DFT results

With r²SCAN, we obtain for Hg6Si2Sm7 [I4/mmm] a V/N of 26 A^3/atom. With r2SCAN+U, we obtain for MnSe2O7 [R-3] a largest atomic magnetic moment of 4.23 μB, a magnetic polarization J of 0.00 T and a magnetic energy difference ΔE = E_other − EFM (lowest-energy other order) of -9.5 meV per magnetic atom. Calculations on K2O2 [I41/acd] with GGA-PBE yield a V/N of 20 A^3/atom. Measurements on K2O2 (Cmce) find a volume of 19.10 Å³/atom (diffraction). Calculations on Li3O3Sc [Pm-3m] with r²SCAN yield a V/N of 10 A^3/atom. With r2SCAN+U, we obtain for Fe3Li5O8 [F222] a net magnetization of 0.2 μ_B/atom. Calculations on Na5O8V4 [P-3m1] with r²SCAN yield a V/N of 11 A^3/atom. With r2SCAN+rVV10, we obtain for In7Si8O16Se7 [P-6] a bulk elastic modulus of 24 GPa. Calculations on H6I2N2Ni [C2] with r2SCAN+rVV10 yield a net magnetization of 0.0 μ_B/atom.